Q: What does r²SCAN give for CoGe₂PdTi₂ (Amm2)?
A: The lattice parameter a is 7.440 Å, the unit cell dimension b is 11.07 Å and the length of lattice vector c is 6.416 Å.

Q: What does r²SCAN give for SnTe₄Y₅ (I4/m)?
A: The lattice parameter a is 9.802 Å and the length of lattice vector c is 6.165 Å.

Experiment gives O3Ti2 (R-3c) a = 5.16, c = 13.57 Å.
Task: estimate the r²SCAN result for corundum-type O₃Ti₂ (R3̄c).
Answer: lattice parameter a 5.095 Å and length of lattice vector c 13.77 Å

When AuBiSr (P63mc) is measured, a = 4.782, c = 8.64 Å (single crystal, 110 K, synchrotron single-crystal X-ray diffraction).
Task: estimate the GGA-PBEsol result for AuBiSr (P6₃mc).
Answer: lattice parameter a 4.820 Å, length of lattice vector c 8.481 Å, ρ_calc 9.605 g/cc, ⟨d_NN⟩ 2.987 Å and separation of the closest pair of atoms 2.815 Å

Task: estimate the HSE result for Bi substituting for Lu in M-type LuTaO4 (C2/c) (1 in 4).
Answer: lattice parameter a 6.959 Å, unit cell dimension b 10.95 Å, length of lattice vector c 5.037 Å, mean dopant–neighbour distance over the 8 closest atoms 2.422 Å and relative change in volume per atom 2.571 %

Task: estimate the rVV10 result for MnFeS2 (P-4m2) (remark: doubtful).
Answer: lattice parameter a 3.758 Å, length of lattice vector c 5.094 Å, ρ_calc 4.036 g/cc, ⟨d_NN⟩ 2.277 Å and mean interlayer d-spacing 5.094 Å

Q: What does r²SCAN give for a substitutional Zn impurity at the Al site (next to 2 Al, 3 Mg and 6 Zr) in AlMgZr (P6̄2m) (sublattice concentration 1/9)?
A: The lattice parameter a is 7.870 Å, the length of lattice vector c is 3.322 Å, the mean dopant–neighbour distance over the 11 closest atoms is 2.983 Å and the relative change in volume per atom is -0.395 %.

Task: estimate the GGA-PBEsol result for Cu₂GeO₄ (Fddd) (remark: not the ground state).
Answer: lattice parameter a 7.849 Å, unit cell dimension b 7.850 Å and length of lattice vector c 9.959 Å

Q: What does r²SCAN give for Cd₃O₂S (Cc)?
A: The lattice parameter a is 6.493 Å, the unit cell dimension b is 11.37 Å and the length of lattice vector c is 6.448 Å.

Task: estimate the r²SCAN+rVV10 result for a substitutional As impurity at the Bi site in skippenite (Bi₂Se₂Te) (sublattice concentration 1/14).
Answer: lattice parameter a 4.216 Å, length of lattice vector c 29.98 Å, mean dopant–neighbour distance over the 6 closest atoms 2.909 Å and relative change in volume per atom -0.892 %

Q: What does r²SCAN+D3(BJ) give for Se₆Ti₂V (C2/m)?
A: The lattice parameter a is 16.10 Å, the unit cell dimension b is 3.474 Å, the length of lattice vector c is 7.431 Å, the ρ_calc is 5.230 g/cc, the ⟨d_NN⟩ is 2.522 Å and the angle between the a and c axes of the conventional cell is 108.6 degrees.

Task: estimate the HSE result for a substitutional B impurity at the C site in C₂O₆Ti (P2₁/c) (B doping level: 25%).
Answer: lattice parameter a 4.838 Å, unit cell dimension b 8.029 Å, mean dopant–neighbour distance over the 3 closest atoms 1.359 Å and relative change in volume per atom 4.404 %